Simulation summary

compound; symmetry; case; theory; result; experiment
In2CO; P4/mmm; -2% biaxial strain in the (001) plane; GGA-PBE; "a 3.370 angstrom; cell length c 4.722 angstrom; crystallographic density D_x 7.977 g/cm3; mean nearest-neighbour (NN) spacing 2.361 angstrom; shortest C–neighbor distance in the first coordination shell 2.361 angstrom; largest C–ligand distance in the first coordination shell 2.383 angstrom"; -
fluorite-type ScH2; -; -; r²SCAN; "a 4.771 angstrom; crystallographic density D_x 2.873 g/cm3; mean nearest-neighbour (NN) spacing 2.066 angstrom; shortest H–neighbor distance in the first coordination shell 2.066 angstrom; largest H–ligand distance in the first coordination shell 2.066 angstrom"; a = 4.784 Å (fluorite, 298 K), density 2.851 g/cm³ (CaF2 type, 298 K)
InCuOTe; Pmm2, No. 25; -; GGA-PBEsol; "a 3.816 angstrom; cell length b 4.008 angstrom; cell length c 5.332 angstrom; crystallographic density D_x 6.556 g/cm3; mean nearest-neighbour (NN) spacing 2.237 angstrom; shortest Te–neighbor distance in the first coordination shell 2.528 angstrom"; -
HfSnO4; P4/mmm, No. 123; at 4 GPa; r²SCAN; "a 3.559 angstrom; cell length c 5.034 angstrom; crystallographic density D_x 9.408 g/cm3; mean nearest-neighbour (NN) spacing 2.178 angstrom; shortest Hf–neighbor distance in the first coordination shell 2.177 angstrom; largest Hf–ligand distance in the first coordination shell 2.177 angstrom"; -
Ba4CrRe2O12; R-3m, No. 166; -; PBE+U; "a 5.728 angstrom; cell length c 28.02 angstrom"; -
NbMoS3Se; P3m1, No. 156; -; rev-vdW-DF2; "a 3.280 angstrom; cell length c 12.33 angstrom; crystallographic density D_x 5.262 g/cm3; mean nearest-neighbour (NN) spacing 2.465 angstrom; shortest Se–neighbor distance in the first coordination shell 2.544 angstrom; largest Se–ligand distance in the first coordination shell 2.544 angstrom"; -
CoAuSi4; R-3m, No. 166; -0.8% biaxial strain in the (10-10) plane; GGA-PBE; "a 3.926 angstrom; cell length c 20.69 angstrom; crystallographic density D_x 6.696 g/cm3; mean nearest-neighbour (NN) spacing 2.348 angstrom; shortest Co–neighbor distance in the first coordination shell 2.273 angstrom; largest Co–ligand distance in the first coordination shell 2.379 angstrom"; -
ordered Ge1.5Si1.5N4; C2, No. 5; -1.5% uniaxial strain along [001]; GGA-PBEsol; "a 9.357 angstrom; cell length b 6.696 angstrom; cell length c 6.504 angstrom; crystallographic density D_x 4.681 g/cm3; mean nearest-neighbour (NN) spacing 1.766 angstrom; shortest N–neighbor distance in the first coordination shell 1.733 angstrom"; -
GeSiCSn; Pmm2, No. 25; -; GGA-PBE; "a 3.271 angstrom; cell length b 4.006 angstrom; cell length c 5.636 angstrom; crystallographic density D_x 5.203 g/cm3; mean nearest-neighbour (NN) spacing 2.135 angstrom"; -
monoclinic AlNbO4; -; -4.5% biaxial strain in the (001) plane; GGA-PBE; "a 11.70 angstrom; cell length b 3.622 angstrom; cell length c 6.770 angstrom; crystallographic density D_x 4.458 g/cm3; mean nearest-neighbour (NN) spacing 1.821 angstrom; shortest Al–neighbor distance in the first coordination shell 1.781 angstrom"; AlNbO4 (C2/m): a = 12.156, b = 3.735, c = 6.489 Å (X-ray powder diffraction, on the paper's own axes)
ordered PdGe0.5Si0.5; Pmc2_1, No. 26; -; GGA-PBEsol; "a 3.518 angstrom; cell length b 6.146 angstrom; cell length c 5.620 angstrom; crystallographic density D_x 8.568 g/cm3; mean nearest-neighbour (NN) spacing 2.452 angstrom"; -
ordered Zr0.5Ti4.5Ge3; Amm2, No. 38; +0.8% biaxial strain in the (010) plane; GGA-PBEsol; "a 5.220 angstrom; cell length b 13.19 angstrom; cell length c 7.520 angstrom; crystallographic density D_x 6.144 g/cm3; mean nearest-neighbour (NN) spacing 2.591 angstrom; shortest Zr–neighbor distance in the first coordination shell 2.657 angstrom"; -
L12 PtCu3; -; -; GGA-PBE; "a 3.735 angstrom; crystallographic density D_x 12.29 g/cm3; mean nearest-neighbour (NN) spacing 2.641 angstrom"; a = 3.682 Å (ordered Cu3Au type)
LuGaPAs; Pmm2, No. 25; -0.8% biaxial strain in the (010) plane; GGA-PBEsol; "a 4.017 angstrom; cell length b 4.158 angstrom; cell length c 6.053 angstrom; crystallographic density D_x 5.759 g/cm3; mean nearest-neighbour (NN) spacing 2.476 angstrom; shortest Lu–neighbor distance in the first coordination shell 2.624 angstrom"; -
CrMoO6; Imma, No. 74; at 4.5 GPa; r²SCAN; "a 7.127 angstrom; cell length b 7.155 angstrom; cell length c 8.164 angstrom; crystallographic density D_x 3.892 g/cm3; mean nearest-neighbour (NN) spacing 1.723 angstrom; ⟨d⟩ from the Cr site to its 5 NNs 1.760 angstrom"; -
Lu4Ni7Ge6; Im-3m; -; GGA-PBE; a 8.082 angstrom; -